With r2SCAN+rVV10, we obtain for rhombohedral KCuZnAs (potassium copper zinc arsenide) in R3m a calculated Eg of 0.00 eV.
Calculations on Ni3Si2 in P21/m with r2SCAN yield a calculated Eg of 0.00 eV.
With r2SCAN, we obtain for tetragonal K3IrB (potassium iridium boride) in P4/nmm a calculated Eg of 0.00 eV.
Calculations on tetragonal ordered Cs0.5Rb0.5Pb in I4_1/acd with r2SCAN+rVV10 yield a calculated Eg of 0.62 eV.
Calculations on orthorhombic BiScTe3 (bismuth scandium telluride) in Pnma with HSE06 yield a calculated Eg of 1.22 eV.
Calculations on tetragonal Na2ZnSnS4 (sodium zinc tin sulfide) in I-42m with DD-r2SCANH with spin-orbit coupling yield a calculated Eg of 3.76 eV. Experimentally, Na2ZnSnS4 (tetragonal, I-4) has a band gap of 3.1 eV.
With HSE06, we obtain for trigonal LaSbSiO6 in P-31c a calculated Eg of 5.85 eV.
With r2SCAN+rVV10, we obtain for monoclinic RuN3F2 in C2/m a calculated Eg of 1.75 eV.
With HSE06, we obtain for rhombohedral Ba6CoIn2Ta3O18 in R-3m a calculated Eg of 4.78 eV.
With DD-r2SCANH with spin-orbit coupling, we obtain for monoclinic ordered NaSn0.5Ge0.5I1.5Br1.5 in P2_1/m a calculated Eg of 3.79 eV.
With HSE06, we obtain for triclinic ordered In2Zr0.5Ti0.5Se5 in P1 a calculated Eg of 1.11 eV.
Calculations on Al8Ti3N12 in P31m with r2SCAN yield a calculated Eg of 1.24 eV.
With HSE06, we obtain for hexagonal Cu2V2Te3 (copper vanadium telluride) in P6_3/mmc a calculated Eg of 1.80 eV.
With r2SCAN+rVV10, we obtain for CdZnInOF5 in Pc a calculated Eg of 2.51 eV.
Calculations on Sc2HfB4O in R-3m with r2SCAN yield a calculated Eg of 0.00 eV.
With HSE06, we obtain for trigonal YHfN2Cl in P3m1 a calculated Eg of 3.33 eV.
With HSE06+D3, we obtain for trigonal Sn2Sb2Te2S3 in P-3m1 (remark: without spin-orbit coupling) a calculated Eg of 0.00 eV.
With HSE06, we obtain for orthorhombic SeO2 in P2_12_12_1 a calculated Eg of 4.81 eV.
With HSE06+D3, we obtain for biphenyl (C12H10) a calculated Eg of 4.18 eV.
With HSE06, we obtain for tetragonal Be3Zr2O7 (beryllium zirconium oxide) in P-42_1m a calculated Eg of 5.37 eV.
Calculations on tetragonal ordered BeIn0.5Ga1.5SnAs4 in P-4 with r2SCAN yield a calculated Eg of 0.84 eV.
Calculations on monoclinic PtHfTe4 (platinum hafnium telluride) in P2_1/m with vdW-DF3-opt2 yield a calculated Eg of 0.00 eV.
Calculations on tetragonal HgBeTe2 (mercury beryllium telluride) in I-42d with HSE06 yield a calculated Eg of 1.83 eV.
With HSE06, we obtain for Li2UON2 in P4/mmm a calculated Eg of 0.70 eV.
With r2SCAN+U, we obtain for orthorhombic Ca2FeOsO6 (calcium iron osmium oxide) in Pna2_1 a calculated Eg of 1.26 eV. As measured, Ca2FeOsO6 (P21/c) has a band gap of 1.2 eV.
Calculations on MnTiGeO5 in P-1 with r2SCAN+U yield a calculated Eg of 2.53 eV.
Calculations on BeSb2 in P41212 with HSE06 yield a calculated Eg of 1.20 eV.
Calculations on tetragonal Mg2BeSi3P6 in I-42d with GW (G₀W₀@r2SCAN) yield a calculated Eg of 2.26 eV.
With HSE06+D3, we obtain for tetragonal Na4SrBi2 intermetallic in I4_1/amd a calculated Eg of 0.84 eV.
Calculations on rhombohedral Mg3H4O in R-3m with HSE06 yield a calculated Eg of 4.74 eV.
With HSE06, we obtain for HgS in Pnma a calculated Eg of 2.62 eV. In experiments on HgS (trigonal), the band gap is 2.0 eV (approximate value).
Calculations on tetragonal Li4Au2InSn intermetallic in P-4m2 with r2SCAN yield a calculated Eg of 0.00 eV.